DFT results

Task: estimate the DFT-r2SCAN result for the (100) surface of CrGa4 (Pnnm).
Answer: work function 4.23 eV

Q: What does DFT-r2SCAN give for ThSi2-type YSi₂(1 0 3) surface (I4₁/amd)?
A: The surface energy is 0.67 J/m2.

Task: estimate the GW (G0W0@r2SCAN) result for Tl₃S₂ (Pm).
Answer: calculated band gap 0.65 eV

Task: estimate the derived from the RPA on the spins' coupling (on r2SCAN+U's orbitals) result for Y₂MnS₄ (Cmc2₁) (remark: too small to rank the orders).
Answer: lead of the best antiparallel order over parallel spins by the RPA 4.7 meV per magnetic atom

Q: What does r2SCAN+rVV10 give for Ba6N3Br2Cl (P-3m1)?
A: The energy of formation is -1.55 eV/atom.

Q: What does the RPA on the spins' coupling (on r2SCAN+U's orbitals) give for SrV₄O₉ (P4/n)?
A: The lead of parallel spins by the RPA is -8 meV per magnetic atom.

Task: estimate the DFT-r2SCAN result for CaMn₆GaGe₅ (P-6m2).
Answer: volume 15.7 Å³/atom

Q: What does r2SCAN+rVV10 give for InGeAs (Imm2)?
A: The net moment is 0.00 μB/atom.

Q: What does r2SCAN+U give for MnAl₂O₄ spinel?
A: The shear modulus is 84 GPa and the Young's modulus is 222 GPa.
In the lab, MnAl2O4 (Fd-3m) shows a shear modulus of 88.7 GPa (single crystal, Brillouin scattering).

Q: What does DFT-r2SCAN give for tetragonal PdO(2 0 1) surface?
A: The surface energy is 1.35 J/m2.

Q: What does DFT-r2SCAN give for O3-NaVO₂?
A: The volume is 10.3 Å³/atom.

Task: estimate the derived from r2SCAN and from the RPA on formation and cohesion (on r2SCAN's orbitals) result for tetragonal HfO₂.
Answer: excess of the RPA's formation energy over the functional's 0.024 eV per atom